Computed values

We ran PW91 on Li$_{3}$Ge (#225) (remark: doubtful) and found that its density of states within about 0.2 eV of the Fermi energy is 0.332 states/eV per atom.
When SnS (#216) is calculated with rVV10, the energy relative to the Pnma phase is 320.6 meV/atom.
When K$_{3}$Mo$_{2}$O$_{7}$I (#194) is calculated with GGA-PBEsol, the atomic volume is 19.4 A^3/atom.
When CrFeAs$_{2}$ (#164) ((0001) in-plane biaxial strain of +0.5%) is calculated with MACE-MPA-0 (machine-learned potential) (remark: doubtful: it relaxed to a cell whose proportions differ from the given one's by over 8%), the atomic volume is 15.1 A^3/atom.
When CaCoNiP$_{2}$ (#119) (lattice fixed to that of CaCoNiAs$_{2}$) is calculated with GGA-PBEsol, the mean nearest-neighbor separation is 2.441 angstrom and the mean distance between the phosphorus site and the 4 closest atoms is 2.259 angstrom.
When perovskite SrFeO$_{3}$ (nonmagnetic calculation) is calculated with GGA-PBEsol, the a-axis lattice constant is 3.752 angstrom, the crystallographic density D$_{x}$ is 6.021 g/cm^3 and the mean nearest-neighbor separation is 2.031 angstrom. When SrFeO3 (perovskite, Pm-3m) is measured, a = 3.869 Å (cubic or pseudocubic cell) and the density is 5.488 g/cm³ (from unit-cell volume).
When ordered Ge$_{0.7}$Si$_{0.3}$ (#160) ((0001) in-plane biaxial strain of -1.5%) is calculated with GGA-PBEsol, the a-axis lattice constant is 3.905 angstrom, the c is 48.87 angstrom, the crystallographic density D$_{x}$ is 4.576 g/cm^3, the mean nearest-neighbor separation is 2.400 angstrom, the minimum first-shell distance around Si is 2.376 angstrom and the maximum distance from Si to its first-shell neighbors is 2.408 angstrom.
When ordered PbZr$_{0.5}$Ti$_{0.5}$O$_{3}$ (#38) (uniaxial strain ε = -2% along [100]) is calculated with GGA-PBEsol, the strain energy E$_{s}$ is 2.572 meV/atom and the uniaxial stress (tension positive) is -2.944 GPa.
We ran EAM (force field) on ordered W$_{0.5}$Mo$_{0.5}$Al$_{5}$ (#149) (uniaxial strain ε = +1% along [1$\bar{1}$00]) and found that its atomic volume is 17.0 A^3/atom.
We ran BLYP on hexagonal Sc2AlBi3 (P-6m2, #187) and found that its density of states within about 0.2 eV of the Fermi energy is 0.380 states/eV per atom.
When ordered Zr$_{0.5}$Ti$_{0.5}$ (#221) (15 GPa) is calculated with EAM (force field) (remark: without LO-TO splitting), the ω$_{max}$(Γ) is 274 cm⁻¹.
We ran MACE-MPA-0 (machine-learned potential) on V$_{6}$NiSi (#200) (remark: without LO-TO splitting) and found that its ω$_{max}$(Γ) is 281 cm⁻¹.
We ran GGA-PBEsol on TlInS2-III (P63/mmc) (-1% biaxial strain in the (11-20) plane) and found that its a-axis lattice constant is 3.806 angstrom, its c is 14.49 angstrom, its crystallographic density D$_{x}$ is 6.937 g/cm^3, its mean nearest-neighbor separation is 2.739 angstrom, its minimum first-shell distance around In is 2.618 angstrom and its maximum distance from In to its first-shell neighbors is 2.641 angstrom. Experiment gives unstrained TlInS2 (P63/mmc) a = 3.81, c = 14.91 Å (diffraction).
We ran GW (G₀W₀@PBE) on CaTiO$_{3}$ (#99) (lattice fixed to that of PbTiO$_{3}$) and found that its calculated direct band gap is 4.736 eV. As measured, unstrained CaTiO3 (orthorhombic perovskite, Pnma) has a smallest direct gap of 3.5 eV (Gamma-Gamma, approximate).
We ran r²SCAN on hcp Ni (P63/mmc) and found that its density of states within about 0.2 eV of the Fermi energy is 1.503 states/eV per atom, its spin polarisation in the vicinity of the Fermi level is -80.55 % and its maximum site-projected spin moment is 0.696 Bohr magnetons. Measurements on Ni (Fm-3m) find an ordered moment of 0.6 μB (for Ni, reduced to saturation at 0 K).
We ran MEAM (force field) on VPt3 (Pm-3m) (-1.5% biaxial strain in the (111) plane) and found that its atomic volume is 14.2 A^3/atom. When unstrained VPt3 (Pm-3m) is measured, the volume is 14.49 Å³/atom (diffraction).
We ran B3PW91 on Ni2In-type Rb2S (P63/mmc) and found that its calculated band gap is 3.52 eV.
We ran GGA-PBEsol on MgZnO2 (P-6m2) (+1.6% uniaxial strain along [0001]) and found that its minimum optical phonon frequency ω$_{min}$ at the Γ point (imaginary modes negative) is 172.4 cm⁻¹, its mean clamped-ion dielectric constant is 3.939 and its orientationally averaged refractive index in the long-wavelength limit is 1.985.
When Zn2STe (R3m) is calculated with PET-OMAD-S (machine-learned potential), the minimum optical phonon frequency ω$_{min}$ at the Γ point (imaginary modes negative) is 48.92 cm⁻¹.
When TaW$_{3}$C$_{2}$ (#194) (8 GPa) is calculated with GGA-PBEsol, the a-axis lattice constant is 2.978 angstrom, the c is 19.41 angstrom, the crystallographic density D$_{x}$ is 16.85 g/cm^3, the mean nearest-neighbor separation is 2.237 angstrom, the minimum first-shell distance around C is 2.083 angstrom and the maximum distance from C to its first-shell neighbors is 2.159 angstrom.
We ran GGA-PBEsol on wurtzite BeSe ((0001) in-plane biaxial strain of -1.5%) and found that its minimum optical phonon frequency ω$_{min}$ at the Γ point (imaginary modes negative) is 94.81 cm⁻¹ and its mean clamped-ion dielectric constant is 6.169. As measured, unstrained BeSe (F-43m) has an electronic permittivity of 6.1.
When PdSe2 (Pa-3) is calculated with GGA-PBE, the density of states within about 0.4 eV of the Fermi energy is 0.562 states/eV per atom.
When W4S3Se4Te (P3m1) is calculated with rev-vdW-DF2, the formation enthalpy is -0.61 eV/atom.
We ran SevenNet-l3i5 (machine-learned potential) on AuInHf$_{2}$O$_{6}$ (#123) and found that its formation enthalpy is -2.06 eV/atom.